First-principles data

crystal & symmetry & case & functional & result & measured \\
\hline
NaY$_2$C & P$\bar{3}$m1, No. 164 & - & r²SCAN & mass density 3.34 g/cm3; E$_{hull}$ (compound itself excluded from the hull) 37 meV per atom; crystal binding energy relative to isolated atoms 4.51 eV/atom; DOS at E$_F$ 0.53 per eV per atom & - \\
CrV$_2$O$_6$ & P4$_2$/mnm, No. 136 & - & GGA-PBE & ΔE$_f$ -2.2 eV/atom & - \\
Tl$_2$ZrF$_6$ & P$\bar{3}$m1, No. 164 & - & r²SCAN & atomic volume 17 Å³ per atom & - \\
TiFeRuAl & P4/nmm, No. 129 & - & r²SCAN & mass density 7.12 g/cm3; crystal binding energy relative to isolated atoms 5.36 eV/atom; DOS at E$_F$ 0.69 per eV per atom & - \\
MgTiCu$_2$ & I4/mmm, No. 139 & - & r²SCAN & magnetization M 0.0 μB per atom & - \\
EuGa & Cmcm, No. 63 & - & GGA-PBE & maximum on-site magnetic moment 6.80 μB; μ_0M_s 1.54 T; magnitude of the spin polarization at the Fermi level 51 %; lowest energy among non-FM spin configurations, referenced to FM 5 meV per magnetic atom & - \\
In$_2$TeS & R3m, No. 160 & temperature: 300 & Boltzmann equation in r2SCAN+rVV10 & average κ$_L$ at 300 K (BTE, r2SCAN) 6.70 W/m-K & - \\
Rb$_3$RhO$_3$ & Cmcm, No. 63 & - & r²SCAN & magnetization M 0.6 μB per atom & - \\
CaCe$_2$Os$_3$Si$_3$ & P4/nmm, No. 129 & - & r²SCAN & maximum on-site magnetic moment 0.93 μB; μ_0M_s 0.15 T; magnitude of the spin polarization at the Fermi level 17 %; lowest energy among non-FM spin configurations, referenced to FM 0.0 meV per magnetic atom & - \\
ε-TiO & - & - & GGA-PBE & magnetization M 0.0 μB per atom & - \\
MnV$_6$O$_7$ & R$\bar{3}$, No. 148 & - & r2SCAN+U & atomic volume 10 Å³ per atom & - \\
CrOF & Pmn2$_1$, No. 31 & - & r2SCAN+U & maximum on-site magnetic moment 2.32 μB; μ_0M_s 0.00 T; lowest energy among non-FM spin configurations, referenced to FM -9 meV per magnetic atom & - \\
Ac$_2$ThGeSe$_3$ & Cc, No. 9 & - & HSE & theoretical direct gap E$_g$^dir 0.74 eV & - \\
Fe1 Te2 Tl1 & C2/m & - & r2SCAN+rVV10 & atomic volume 31 Å³ per atom & - \\
Ti16Ge7C6 & P3m1 & - & r²SCAN & ΔE$_f$ -0.8 eV/atom & - \\
CaMgSi2As4 & I-4 & - & G₀W₀@r2SCAN & smallest direct energy gap from single-shot GW with r²SCAN orbitals and eigenvalues 1.62 eV; G₀W₀/r²SCAN gap difference E$_g$(direct) − E$_g$(fundamental) 0.00 eV & - \\
Mn$_2$FeGaN & C2/m, No. 12 & - & r²SCAN & atomic volume 12 Å³ per atom & - \\
Tl$_2$PbO$_2$ & Pnma, No. 62 & - & r2SCAN+rVV10 & atomic volume 22 Å³ per atom & - \\
CsFeO$_2$ & I$\bar{4}$2d, No. 122 & - & GGA-PBE & maximum on-site magnetic moment 3.18 μB; μ_0M_s 0.00 T; lowest energy among non-FM spin configurations, referenced to FM -676 meV per magnetic atom & CsFeO2 (Pbca): ordered moment 3.9 μB (for Fe, neutron powder diffraction) \\
Ca$_2$RhAu & Fm$\bar{3}$m, No. 225 & - & r²SCAN & ΔE$_f$ -0.5 eV/atom & - \\
Mo$_2$O$_5$ & P2$_1$/m, No. 11 & - & r2SCAN+U & atomic volume 15 Å³ per atom & - \\
Sr$_2$ZnWO$_6$ & C2/m, No. 12 & - & DD-r2SCANH with spin-orbit coupling & theoretical VBM–CBM gap 5.3 eV & - \\
Ca2Fe3O8 & P-1 & - & r²SCAN & maximum on-site magnetic moment 2.91 μB; lowest energy among non-FM spin configurations, referenced to FM -92 meV per magnetic atom & - \\
Fe1 Ge2 Hf1 Ru4 & R$\bar{3}$m & - & r2SCAN+rVV10 & theoretical VBM–CBM gap 0.0 eV & - \\